Calculated properties

GGA-PBEsol run on BaTcCoAs₂ (#119) finished: formation energy = -0.62 eV per atom
r²SCAN run on ThIr2B2 (Fddd) finished: magnetic moment = 0.00 μ_B/atom
a learned potential, which relaxed it where DFT didn't run on sodium tetrachloroberyllate (Na₂BeCl₄) (#164) finished: MLIP equilibrium volume V0 = 22.71 Å^3/atom, formation energy (MLIP relaxation, no DFT) = -1.907 eV per atom, energy above hull after MLIP-only relaxation = 67 meV atom⁻¹
r²SCAN run on copper ferrite (CuFe₂O₄) (#11) finished: formation energy = -1.37 eV per atom; vs expt.: CuFe2O4 (phase not stated): formation enthalpy -231.35 kcal/mol, or -1.4332 eV/atom (298 K)
r²SCAN run on Pd₃O₂(P₂O₇) (#12) (remark: the magnetic order is undecided) finished: magnetic moment = 0.01 μ_B/atom
PBE force theorem, mean field run on CsFeO₂ (#122), transition: Néel finished: mean-field T_N from force-theorem exchange parameters = 2507 K
r²SCAN run on Hf₂HgS (#166) finished: mass per unit volume = 12.60 g/cm³, signed distance to the hull of all other phases (positive above) = 64 meV atom⁻¹, cohesive energy = 4.88 eV per atom, Fermi-level density of states = 0.50 per eV per atom
r²SCAN run on MgCd (Pmmn), no spin finished: formation energy = -0.06 eV per atom; vs expt.: MgCd (B19, Pmma): formation enthalpy -16.3 kJ/mol
r²SCAN run on Tm₂In (#194) finished: average volume per atom = 26.7 Å^3/atom; vs expt.: volume 26.58 Å³/atom (diffraction)
r²SCAN run on sodium hydrosulfide (NaHS) (#11) finished: average volume per atom = 17.0 Å^3/atom
r2SCANh run on SrInSiH (P3m1) finished: calculated minimum direct band gap = 1.82 eV, mass per unit volume = 4.49 g/cm³, signed distance to the hull of all other phases (positive above) = 74 meV atom⁻¹
r²SCAN run on Lu2Ir5B4 (Fmmm) finished: magnetic moment = 0.00 μ_B/atom
r2SCAN+rVV10 run on ScHfBr₄F₂ (#2) finished: average volume per atom = 24.5 Å^3/atom
GGA-PBE run on manganese tetraboride (MnB₄) (#58) finished: mass per unit volume = 4.49 g/cm³, signed distance to the hull of all other phases (positive above) = -65 meV atom⁻¹, cohesive energy = 6.06 eV per atom, Fermi-level density of states = 0.08 per eV per atom; vs expt.: MnB4 (C2/m): density 4.45 g/cm³ (X-ray density)
r²SCAN run on V₅Te₄ (#12) finished: mass per unit volume = 6.29 g/cm³, signed distance to the hull of all other phases (positive above) = 27 meV atom⁻¹, cohesive energy = 4.14 eV per atom, Fermi-level density of states = 0.16 per eV per atom
r²SCAN run on RbCaFe4P4 (P4/mmm) finished: average volume per atom = 17.7 Å^3/atom
GGA-PBE run on Gd₂MgPd₂ (#127) finished: magnetic moment = 0.00 μ_B/atom
r²SCAN run on LuFe₂Ga₈ (#139) finished: formation energy = -0.04 eV per atom
r²SCAN run on Mn₅Ni₂Zn₂Ga (#12) finished: largest atomic magnetic moment = 3.77 μB, saturation magnetization = 1.76 T, magnitude of the spin polarisation P at the Fermi energy = 6 %, ferromagnetic stabilization energy relative to the lowest competing magnetic order = 53 meV per magnetic atom
r2SCAN+U run on Na₂CoGeO₄ (#7) finished: mass per unit volume = 3.75 g/cm³, signed distance to the hull of all other phases (positive above) = -14 meV atom⁻¹
r²SCAN run on potassium metaphosphate (KPO₃) (#62) finished: magnetic moment = 0.00 μ_B/atom
r2SCAN+U run on Mn₂OF₅ (#1) finished: magnetic moment = 0.88 μ_B/atom
r²SCAN run on potassium cuprate(III) (KCuO₂) (#63) finished: calculated energy band gap = 1.27 eV
r2SCAN+rVV10 run on KTh2SbSe3 (Cc) finished: formation energy = -1.62 eV per atom
r2SCAN+rVV10 run on Pt₂RhTe₄ (#164) finished: formation energy = -0.32 eV per atom
r2SCAN+U run on MnCrTi2O6 (P1) finished: average volume per atom = 10.6 Å^3/atom
r2SCAN+U run on SrLaNiO4 (Cmmm), species: O2, start: crystal finished: decomposition energy per O₂ released = 2.56 eV per molecule, mass of O₂ liberated in step 1 per unit mass of starting material = 1.6 %
GGA-PBE run on gadolinium oxyfluoride (GdOF) (#62) finished: largest atomic magnetic moment = 6.80 μB, saturation magnetization = 0.00 T, ferromagnetic stabilization energy relative to the lowest competing magnetic order = -4 meV per magnetic atom
HSEsol run on CuGaI₄ (#82) finished: calculated minimum direct band gap = 3.09 eV, bandgap calculated with spin–orbit coupling (SOC) = 2.70 eV, mass per unit volume = 4.89 g/cm³, signed distance to the hull of all other phases (positive above) = -33 meV atom⁻¹
r²SCAN run on Li₂FeH₇ (#42) finished: formation energy = -0.09 eV per atom
r²SCAN run on sodium lanthanum oxide (NaLaO₂) (#62) finished: mass per unit volume = 5.11 g/cm³, signed distance to the hull of all other phases (positive above) = 31 meV atom⁻¹, cohesive energy = 5.53 eV per atom
r2SCAN+U run on Fe2VO5 (C2/c) finished: mass per unit volume = 4.10 g/cm³, signed distance to the hull of all other phases (positive above) = 50 meV atom⁻¹